How well do first-principles methods describe Li2AgIn (F-43m)?

Lattice constant a: calculated: r2SCAN 6.535 Å; PBEsol 6.481 Å; PBE 6.572 Å | experiment: 6.572 Å (diffraction)
Volume: calculated: WC 17.14 Å³/atom; vdW-DF-C09 17.23 Å³/atom; SevenNet-l3i5 (machine-learned potential) 18.14 Å³/atom; vdW-DF-cx 17.37 Å³/atom; PET-OMAD-S (machine-learned potential) 17.05 Å³/atom; PBE 17.95 Å³/atom; HISS 17.8 Å³/atom; r2SCAN 17.51 Å³/atom; PBEsol 17.03 Å³/atom; SCAN 17.07 Å³/atom; HSE06 17.76 Å³/atom; PET-OMat-S (machine-learned potential) 17.91 Å³/atom; PET-MAD-S 1.6 (machine-learned potential) 17.54 Å³/atom; LDA 16.25 Å³/atom | experiment: 17.74 Å³/atom (diffraction)